[PET-OMat-S (machine-learned potential)] CoPtNi4Cu2 [P3m1], 2 + 2 superlattice: formation energy = 0.06 eV atom⁻¹
[HSE06@PBE] CdCsBr₃ [P6₃/mmc]: calculated band-gap energy = 4.06 eV [experimental value: optical gap = 4.1 eV (experimental value quoted from earlier work)]
[r²SCAN] Sn₂Si₂CGe₃ [Pmm2]: cell parameter a = 3.931 Å, lattice parameter b = 7.798 Å, c-axis lattice parameter = 5.557 Å, ρ = 5.103 g/cm3, average distance from each atom to its closest neighbor = 2.249 Å, mean bond length at the Sn site for 2-fold coordination = 2.434 Å
[PBE+D3(BJ)] HfSeTe, 2D slab, two monolayers in the same orientation, tellurium above tellurium: DOS within ~0.2 eV of EF = 0.217 states/eV per atom, interlayer binding energy Eb of the two sheets = 0.441 J/m^2